Calculated properties

Crystal	Symmetry	Case	Method	Remark	Result	experimental value
CaMgSi (calcium magnesium silicide)	Pnma, No. 62	(010) face, 4.4 Å film	DFT (PBEsol)	-	work function 2.79 eV	-
rhombohedral lanthanum oxyfluoride	R-3m, No. 166	(11-20) face, 6.0 Å film	DFT (PBE)	-	computed band gap 3.36 eV	-
CoFe2Ni3	C2, No. 5	-	DFT (PBE)	-	formation energy -0.03 eV atom⁻¹	-
In3Ga2As3Sb2	R3m	(11-20) surface, 4.3 Å film	r2SCAN meta-GGA	-	computed band gap 1.60 eV	-
AlInNSb	R3m, No. 160	-	DFT (PBE)	-	density of states N(E) averaged over approximately E_F ± 0.2 eV 0.234 states/eV per atom; Hill shear modulus 22.15 GPa; VRH-averaged elastic modulus E 59.29 GPa; c11 88.03 GPa; c12 47.17 GPa; c13 39.72 GPa	-
Si4TiZr	F222, No. 22	-	DFT-LDA	doubtful: it includes the strain energy of another functional's geometry	formation energy -0.62 eV atom⁻¹	-
Al2Ni3	P4/mmm, No. 123	substitutional palladium on the nickel site (PdNi) (next to 4 Al and 10 Ni), 1 in 24	DFT (PBEsol)	-	density of states N(E) averaged over approximately E_F ± 0.4 eV 0.654 states/eV per atom; spin polarisation near the Fermi level -4.99 %; maximum site-projected spin moment 0.127 μ_B	-
Si6C5Ge	P1	B substituting for C (site 3 of 5), 1 in 10	DFT (PBE)	-	density of states N(E) averaged over approximately E_F ± 0.4 eV 0.044 states/eV per atom	-
CHfN2Zr2	Immm, No. 71	(001) face, 14.7 Å film	vdW-DF-cx	-	density of states N(E) averaged over approximately E_F ± 0.2 eV 0.317 states/eV per atom	-
LaPd5	P6/mmm, No. 191	neutral missing palladium atom (VPd) (6-fold site), 36-atom cell	rev-vdW-DF2	-	density of states N(E) averaged over approximately E_F ± 0.4 eV 0.695 states/eV per atom	-
F8I3Sb	P-1, No. 2	-	r2SCAN+D3(BJ)-ATM	-	mean atomic volume 21.9 Å3/atom	-
Ge2Si	C2/c	(001) surface, 6.5 Å film, hydrogen-capped	DFT (PBEsol)	-	EA 3.58 eV	-
AsGa2I	Cm, No. 8	-	r2SCAN+D3(BJ)	-	formation energy -0.26 eV atom⁻¹	-
Ge5Si9	C2, No. 5	neutral missing silicon atom (VSi) (site 2 of 5), 28-atom cell	DFT (PBE)	doubtful	total spin moment per cell 0.465 μ_B; maximum site-projected spin moment 0.035 μ_B	-
Ge2STe	Pm, No. 6	-	WC	doubtful: it includes the strain energy of another functional's geometry	excess enthalpy over a mechanical mixture of R3m GeTe and R3m GeS 65.34 meV atom⁻¹	-
PbS3Sn	-	two-dimensional crystal	DFT-LDA	doubtful: the gap is so narrow that the bands may be crossed or inverted	computed band gap 0.07 eV	-
HfO2	P42/nmc	-	HSE06@PBE	-	computed largest E_g near the Fermi energy 6.442 eV; computed ε(lowest unoccupied) − ε(highest occupied) 6.442 eV	HfO2 (amorphous): band gap 5.7 eV (electron energy loss spectroscopy)
PSnSr	P4/nmm, No. 129	-	r2SCAN meta-GGA	-	computed band gap 0.00 eV	band gap 0 eV (a metal, no gap)
AsAuClLi	Pmmn, No. 59	(010) face, 11.9 Å film	DFT (PBEsol)	-	average nearest-neighbor distance 2.456 Å; z_max − z_min of the slab's atomic positions 10.01 Å; shortest nearest-neighbor distance 2.396 Å	-
Al3GaP3As	Amm2	-	GFN1-xTB (tight binding)	-	mean atomic volume 21.7 Å3/atom	-
SiO2 (silica)	P1, No. 1	neutral interstitial fluorine atom (F_i), 24-atom cell, O-rich	SevenNet-0 (machine-learned potential)	-	formation energy -0.15 eV	-
AsPTa2	Imm2, No. 44	(010) face, 3.4 Å film	PBE+SOC	-	IP 4.81 eV	-
HfSe2Te2Zr	C2/m, No. 12	two-dimensional crystal, 1 layer	rev-vdW-DF2	-	computed band gap 0.00 eV	-
Ga4In4S3SeTe4	-	two-dimensional crystal	DFT-LDA	doubtful: it includes the strain energy of another functional's geometry	formation energy -0.40 eV atom⁻¹	-